Calculated properties

We ran r²SCAN+SOC on NbW3Mo6 (space group Amm2) (remark: doubtful: it includes the strain energy of another functional's geometry) and found that its formation energy from the elements is -0.04 eV per atom.
When In7Zn2 (space group P-31m) (in the unit cell of In7Pb2) is calculated with r2SCAN meta-GGA (remark: without LO-TO splitting), the ω_max(Γ) is 92 cm⁻¹.
When Br6Cs2MnSr (space group Fm-3m) is calculated with r2SCAN meta-GGA, the volume is 36.4 Å3/atom.
When CdSSe2Zn2 (space group Cm) (+2% axial strain in the [100] direction) is calculated with DFT (PBEsol), the lowest Γ-point phonon frequency excluding acoustic modes (imaginary reported as negative) is 52.59 cm⁻¹.
When BTi2 (space group R-3m) is calculated with DFT-LDA, the D(E) averaged from about 0.2 eV below to about 0.2 eV above EF is 0.987 states/eV per atom and the ⟨vF⟩ is 2.231 10⁵ m/s.
When CNVZr (space group R3m) is calculated with PET-OMat-S (machine-learned potential), the Voigt–Reuss–Hill shear modulus is 141.6 GPa, the Hill Young's modulus EH is 357.5 GPa, the elastic stiffness c11 is 437.9 GPa, the elastic stiffness c12 is 159.2 GPa, the elastic stiffness c13 is 158.3 GPa and the elastic stiffness c33 is 432.8 GPa.
We ran rSCAN on Mg2Pb3Se3Te3Zn (space group P31m) (remark: doubtful: it includes the strain energy of another functional's geometry) and found that its formation energy from the elements is -0.75 eV per atom.
When AlMo2W (space group P4/mmm) is calculated with DFT (PBEsol), the volume is 15.2 Å3/atom.
We ran HSE06 hybrid DFT on BiO6PbPt (space group P312) (remark: without LO-TO splitting) and found that its ω_max(Γ) is 586 cm⁻¹.
We ran r²SCAN-L on Ga2SSi (space group I-42d) (+1% axial strain in the [100] direction) and found that its volume is 21.7 Å3/atom.
When BeHg3S4 (space group P-43m) is calculated with HSE06 hybrid DFT, the harmonic mean of the directional hole effective masses is 0.866 m_0.
When In2AlNSb2 (space group P3m1) (at 2 GPa) is calculated with r2SCAN meta-GGA, the D(E) averaged from about 0.2 eV below to about 0.2 eV above EF is 0.161 states/eV per atom, the ħω_p (directional average) is 2.177 eV, the bare in-plane plasma frequency ωp,ab is 2.360 eV, the unscreened plasma frequency along c is 1.756 eV, the mean ρ0 × λ over crystal directions is 60.48 10⁻¹⁶ Ω m² and the basal-plane resistivity scaling figure of merit (ρ0λ) is 52.85 10⁻¹⁶ Ω m².
When fcc yttrium is calculated with DFT (PBEsol), the volume is 30.8 Å3/atom. When Y (P63/mmc) is measured, the volume is 33.01 Å³/atom (diffraction).
We ran r2SCAN meta-GGA on ordered In0.75Al0.25Sb0.25P0.75 (space group Pm) and found that its harmonic mean of the directional hole effective masses is 0.185 m_0 and its Γ-point frequency of the computational cell's topmost phonon branch is 388.7 cm⁻¹.
We ran rVV10 on Br4CaSn (space group C2/m) and found that its lowest Γ-point phonon frequency excluding acoustic modes (imaginary reported as negative) is 32.44 cm⁻¹.
We ran mBEEF on InLa3Tl (space group Imm2) and found that its volume is 32.1 Å3/atom.